r²SCAN run on Nb9Ge2Sb (0001) in P-3c1, no. 165 finished: surface energy σ = 2.0 J/m2
r²SCAN run on Cu2WO4 in P-1, no. 2 finished: lattice thermal conductivity along [001] at 300 K obtained by solving the BTE with r2SCAN force constants = 1.22 W/m·K
r²SCAN run on Mn5Sc2S8 in I-4m2, no. 119 finished: net magnetic moment μ = 0.0 μB per atom
r²SCAN+rVV10 run on Zr10Ir9AuGe2Sb8 (001) in Cm, no. 8 (remark: may be polar) finished: surface energy σ = 2.0 J/m2
r²SCAN run on Cs4BiSb3 in P21 finished: r2SCAN phonon thermal conductivity in the a direction at 300 K from Boltzmann transport theory = 0.18 W/m·K, κ_lat,b (300 K, BTE, r2SCAN) = 0.37 W/m·K, lattice thermal conductivity along [001] at 300 K obtained by solving the BTE with r2SCAN force constants = 0.20 W/m·K, phonon mean-free-path at a normalised accumulated thermal conductivity of 0.5 at 300 K (Peierls–Boltzmann equation, r²SCAN) = 7.5 nm, direction-averaged phonon thermal conductivity of the isotopically pure crystal at 300 K from the Boltzmann transport equation with r2SCAN = 0.25 W/m·K, four-phonon contribution to the total scattering rate of heat-carrying phonons at 300 K (BTE, r2SCAN) = 13.0 %
r²SCAN+U run on Mn2PtO6 in P-31m, no. 162 finished: bulk modulus B = 251 GPa
r²SCAN run on Zn2GeON2 in I-4m2, no. 119 finished: net magnetic moment μ = 0.0 μB per atom
optB86b-vdW run on RbTlSnTeS2 in Pnma, no. 62 finished: net magnetic moment μ = 0.0 μB per atom
r²SCAN+rVV10 run on ZnTe (10-12) in P6422, no. 181 finished: VBM depth below vacuum = 5.4 eV; vs observed: ZnTe (F-43m): ionisation energy = 5.79 eV
r²SCAN run on Zn7O6S in C2 finished: mean atomic volume = 13 A^3/atom
r²SCAN run on MgSc3N4 in Pm-3m, no. 221 finished: spin polarization P of the electric current (P < 0 for minority spin) = -36 %, minimum plasma frequency over all directions = 3.19 eV, maximum directional plasma frequency ωp,max = 3.19 eV, ρ × λ = 16.2 10⁻¹⁶ Ω m², ρ × λ (best axis) = 16.2 10⁻¹⁶ Ω m², worst-axis ρλ product = 16.2 10⁻¹⁶ Ω m²
rev-vdW-DF2 run on Cs2InSbCl6 in Fm-3m, no. 225 finished: mean atomic volume = 35 A^3/atom
r²SCAN+U run on BiFeWO6 in Pna21 finished: maximum local moment m_max = 3.97 μ_B, magnetic polarization J = 0.00 T, energy gain of the FM state over the most stable alternative spin configuration = -13.1 meV per magnetic atom
r²SCAN run on Mo2MnB2 in P4/mbm, (110) surface finished: surface energy σ = 3.4 J/m2
r²SCAN run on HfGeO4 in I41/a finished: theoretical density = 8.44 g/cm^3, signed distance to the hull of all other phases (positive above) = -18 meV per atom, cohesive energy per atom = 6.43 eV per atom
HSE06 run on Pb4La2O7 in P-1, no. 2 finished: mean atomic volume = 21 A^3/atom; vs observed: volume = 19.57 Å³/atom (293 K, diffraction)
r²SCANh run on SrTeO3 in C2/c, no. 15 finished: theoretical band gap Eg = 4.1 eV
r²SCAN run on Al4SiO8 in F-43m, no. 216 finished: optical dielectric constant calculated with r2SCAN = 3.01
r²SCAN run on LiNbGa2 (100) in P4/mmm, no. 123 finished: surface energy σ = 1.4 J/m2
r²SCAN+D4 run on SbOF in P21/c, no. 14 finished: heat of formation = -1.9 eV per atom
r²SCAN+rVV10 run on CdGa2SiN4 in Pmn21, no. 31 finished: theoretical density = 6.05 g/cm^3, signed distance to the hull of all other phases (positive above) = 22 meV per atom, cohesive energy per atom = 4.66 eV per atom
HSE06+D3 run on Na2Li2SrBi2 in R-3m finished: theoretical band gap Eg = 1.1 eV
r²SCAN run on PdPt2S3 in P42/mmc, no. 131, temperature: 300 finished: lattice thermal conductivity along [001] at 300 K obtained by solving the BTE with r2SCAN force constants = 24.72 W/m·K
r²SCAN+rVV10 run on tetragonal SiS2 in I-42d finished: mean refractive index change per unit pressure = 31.44 10⁻³ per GPa, maximum stress-optic coefficient = 45.67 per TPa, highest AO figure of merit for longitudinal acoustic waves = 21.23 10⁻¹⁵ s³/kg, maximum n⁷p²/(ρv) for Brillouin scattering = 1182 10⁻⁹ m² s/kg